DFT-r2SCAN run on A15 Mo3Ir, Mo-site Hf, 1 out of 24 finished: lattice parameter a = 4.982 angstrom, mean dopant–neighbour distance over the 14 closest atoms = 2.924 angstrom, volume change per atom = 0.935 %
DFT-r2SCAN run on Cu13Zn3 in P-6m2, Mg substituting for Zn (site 2 of 2), 1 in 9 finished: lattice parameter a = 5.120 angstrom, lattice constant c = 8.360 angstrom, mean dopant–neighbour distance over the 12 closest atoms = 2.602 angstrom, volume change per atom = 0.668 %
DFT-r2SCAN run on FeGe2 in I4/mcm, Ta substituting for Ge, 1 in 16 finished: lattice parameter a = 5.930 angstrom, lattice constant c = 4.924 angstrom, mean dopant–neighbour distance over the 15 closest atoms = 2.881 angstrom, volume change per atom = 0.507 %
DFT-r2SCAN run on Ba3Ag2 in R-3, Ba-site Cs (14-fold site), 1 out of 18 finished: lattice parameter a = 10.51 angstrom, lattice constant c = 19.52 angstrom, mean dopant–neighbour distance over the 14 closest atoms = 3.946 angstrom, volume change per atom = 0.274 %
r2SCAN+D3(BJ) run on Ga8TeSe3S4 in Pm, Br substituting for S (site 1 of 4), 1 in 8 finished: lattice parameter a = 6.457 angstrom, unit-cell parameter b = 3.737 angstrom, lattice constant c = 15.95 angstrom, mean dopant–neighbour distance over the 3 closest atoms = 2.732 angstrom, volume change per atom = 1.317 %
DFT-r2SCAN run on ZnMnSiO5 in P-1 (remark: not the ground state) finished: lattice parameter a = 5.117 angstrom, unit-cell parameter b = 5.298 angstrom, lattice constant c = 6.936 angstrom
DFT-r2SCAN run on TaSn2 in P3112 finished: lattice parameter a = 5.371 angstrom, lattice constant c = 7.404 angstrom
DFT-r2SCAN run on MoAl5 in P6322 finished: lattice parameter a = 4.874 angstrom, lattice constant c = 8.826 angstrom; vs measured: a = 4.912, c = 8.86 Å (diffraction)